Simulation summary

Task: estimate the MS1 result for WTi<sub>3</sub>Si<sub>2</sub>Ge<sub>2</sub> (Pmmm).
Answer: DOS within ~0.2 eV of E<sub>F</sub> 0.480 states/eV per atom

Q: What does hybrid DFT (HSE06) give for Ba<sub>4</sub>BiTaO<sub>8</sub> (Cmmm)?
A: The theoretical min. direct gap is 3.365 eV.

Task: estimate the DFT (PBEsol) result for half-Heusler CoNbSb.
Answer: theoretical E<sub>gap</sub> 0.00 eV

Task: estimate the r2SCAN+D3(BJ)-ATM result for Lu<sub>2</sub>Al<sub>2</sub>GaN<sub>5</sub> (R-3m) (-3.6% axial strain along [1-100] at fixed cross-section).
Answer: theoretical E<sub>gap</sub> 1.22 eV

Task: estimate the DFT (PBEsol) result for MgZn<sub>5</sub>S<sub>4</sub>Se<sub>2</sub> (P3m1) (under biaxial strain of +2% in the (0001) plane) (remark: without LO-TO splitting).
Answer: highest phonon wavenumber at q = 0 (without LO–TO splitting) 378 cm^-1

Task: estimate the PET-OMAD-S (machine-learned potential) result for Mg<sub>2</sub>AgAlSe<sub>4</sub> (I-42m) (biaxially strained by +2.4% in the (001) plane, cell otherwise fixed).
Answer: strain energy 9.470 meV atom⁻¹ and half-trace of the in-plane stress tensor (compression negative) 2.385 GPa

Task: estimate the PET-OMat-S (machine-learned potential) result for In<sub>4</sub>AlNSb<sub>4</sub> (R3m).
Answer: mean atomic volume 31.0 Å3/atom

As measured, unstrained TiB2 (P6/mmm) has a volume of 8.59 Å³/atom (diffraction).
Task: estimate the hybrid DFT (HSE06) result for AlB2-type TiB2 (P6/mmm) (-0.75% uniaxial strain along [11-20]).
Answer: mean atomic volume 8.3 Å3/atom

Task: estimate the MACE-MPA-0 (machine-learned potential) result for PtIrCu<sub>2</sub> (Fm-3m).
Answer: E<sub>form</sub> 0.13 eV per atom

Task: estimate the vdW-DF3-opt1 result for Nb<sub>3</sub>In (P4/mmm).
Answer: DOS within ~0.2 eV of E<sub>F</sub> 0.642 states/eV per atom

Q: What does DFT (PBEsol) give for Sn<sub>2</sub>Pb<sub>5</sub>Si (P3m1)?
A: The bulk elastic modulus is 35 GPa.

Q: What does r2SCANh give for KGaSe<sub>2</sub> (C2/c)?
A: The theoretical E<sub>gap</sub> is 3.52 eV.

Q: What does DFT (LDA) give for Ti<sub>2</sub>Ag (I4/mmm) (ε_[100] = +1%, uniaxial) (remark: without LO-TO splitting)?
A: The highest phonon wavenumber at q = 0 (without LO–TO splitting) is 298 cm^-1.

Q: What does DFT (PBEsol) give for AlCs2Cl5 (I4mm)?
A: The lowest optical-branch frequency at the BZ center (negative for an imaginary mode) is 36.83 cm^-1, the mean clamped-ion dielectric constant is 2.576, the n<sub>∞</sub> (orientational average) is 1.605 and the n<sub>e</sub> − n<sub>o</sub> is -0.026.

Q: What does HSEsol give for Mg6Ir2Cu (P-3m1)?
A: The theoretical E<sub>gap</sub> is 0.00 eV.

Task: estimate the SOGGA result for InGaAlBAs4 (I-4).
Answer: electron band mass 0.11 m_e

Task: estimate the DFT (PBEsol) result for ScZrNi4Ga2 (P-6m2).
Answer: E<sub>form</sub> -0.61 eV per atom

Q: What does WC give for KSrAs (F-43m) (at the lattice parameters of KSrP)?
A: The theoretical E<sub>gap</sub> is 1.05 eV.

Task: estimate the DFT (PBEsol) result for Mg<sub>5</sub>ZnO<sub>6</sub> (P4/mmm) (under 3 GPa pressure).
Answer: mean atomic volume 9.2 Å3/atom

Q: What does DFT (r2SCAN) give for NbAg<sub>2</sub>Au<sub>2</sub> (Cm)?
A: The DOS within ~0.4 eV of E<sub>F</sub> is 0.706 states/eV per atom, the maximum phonon frequency at Γ (simulation cell) is 179.6 cm^-1 and the energy of mixing ΔE<sub>mix</sub> (reference states: NbAu<sub>4</sub> and NbAg<sub>4</sub>, both in space group I4/m) is -60.48 meV atom⁻¹.

Q: What does vdW-DF3-opt2 give for NaAlSi (P63/mmc)?
A: The theoretical min. direct gap is 0.780 eV.

Q: What does SCAN+rVV10 give for Sr<sub>2</sub>CuO<sub>4</sub> (I4/mmm) (under 8 GPa pressure)?
A: The DOS within ~0.2 eV of E<sub>F</sub> is 0.251 states/eV per atom.

Q: What does DFT (PBEsol) give for Co3Nb2O8 (P-1)?
A: The mean atomic volume is 10.6 Å3/atom.

Q: What does DFT (r2SCAN) give for K<sub>2</sub>CaTiS<sub>4</sub> (P2/m)?
A: The E<sub>form</sub> is -1.73 eV per atom.

Task: estimate the DFT (PBEsol) result for SnGe<sub>8</sub>C<sub>3</sub> (Pmm2).
Answer: DOS within ~0.4 eV of E<sub>F</sub> 0.251 states/eV per atom

Q: What does PET-OMat-S (machine-learned potential) give for Ag<sub>2</sub>CuGeS<sub>4</sub> (I-4)?
A: The bulk elastic modulus is 62 GPa.

Q: What does GLLB-SC give for MgCd<sub>3</sub>SeS<sub>3</sub> (Amm2)?
A: The m<sub>h</sub>* (harmonic average over directions) is 0.439 m_e.

Task: estimate the PBEsol+DMFT result for beta-Nb2N (P-31m).
Answer: largest screened d-shell local moment in the paramagnetic phase 0.068 μ_B, largest unscreened (instantaneous) d-shell local moment 1.677 μ_B and quasiparticle mass enhancement 1/Z 1.096

Q: What does hybrid DFT (HSE06) give for CaSnO3 (R-3) (-1% uniaxial strain along [11-20])?
A: The lowest optical-branch frequency at the BZ center (negative for an imaginary mode) is 158.5 cm^-1.

Task: estimate the PET-OMat-S (machine-learned potential) result for BaAgZn<sub>6</sub> (P4/mmm).
Answer: elastic stiffness coefficient c<sub>11</sub> 72.90 GPa, elastic stiffness coefficient c<sub>12</sub> 19.26 GPa, elastic stiffness coefficient c<sub>13</sub> 38.26 GPa, elastic stiffness coefficient c<sub>33</sub> 60.01 GPa and elastic stiffness coefficient c<sub>44</sub> 0.22 GPa

In the lab, unstrained ZnSe (F-43m) shows a thermal conductivity of 18 W/(m K) (polycrystal, CVD) and a thermal conductivity of 19 W/(m K) (298 K). In the lab, unstrained ZnSe (cubic, F-43m) shows a thermal conductivity of 18 W/(m K) (single crystal).
Task: estimate the PET-MAD-S 1.6 (machine-learned potential) result for zinc-blende ZnSe (F-43m) (+1.5% uniaxial strain along [111]).
Answer: Tr(κ<sub>L</sub>)/3 at 300 K 21.02 W/(m K), phonon thermal conductivity perpendicular to the c-axis at 300 K 20.84 W/(m K), c-axis lattice thermal conductivity at 300 K 21.38 W/(m K) and isotopically pure lattice thermal conductivity κ<sub>pure</sub> at 300 K, averaged over x, y and z 22.42 W/(m K)

Q: What does DFT (r2SCAN) give for CdZn<sub>5</sub>S<sub>4</sub>Se<sub>2</sub> (P3m1) ([0001]–[11-20] shear strain: +2.25%) (remark: without LO-TO splitting)?
A: The highest phonon wavenumber at q = 0 (without LO–TO splitting) is 340 cm^-1.